DFT results

At the r²SCANh level, cubic BaZrO₃ (barium zirconium oxide) (space group Pm3̄m) (remark: without LO-TO splitting) shows a highest-frequency Γ mode without LO–TO splitting of 811 cm^-1. In the lab, BaZrO3 (cubic perovskite, Pm-3m) shows a highest zone-centre phonon of 516 cm⁻¹ (single crystal, infrared reflectivity with Kramers-Kronig analysis). At the r²SCANh level, monoclinic ZnI₃ (space group C2) (remark: without LO-TO splitting) shows a highest-frequency Γ mode without LO–TO splitting of 189 cm^-1. At the PBEsol+U level, tetragonal NbTiCrO₆ (space group P4̄2₁m) (remark: without LO-TO splitting) shows a highest-frequency Γ mode without LO–TO splitting of 813 cm^-1. According to r²SCAN, tetragonal Ti₂YLaO₅S₂ (space group I4mm) (remark: without LO-TO splitting) has a highest-frequency Γ mode without LO–TO splitting of 887 cm^-1.